Experimentally, LaTl (Pm-3m) has a volume of 30.49 Å³/atom (diffraction). We ran GGA-PBEsol on CsCl-type LaTl in Pm-3m and found that its mean atomic volume is 30.0 Å3/atom.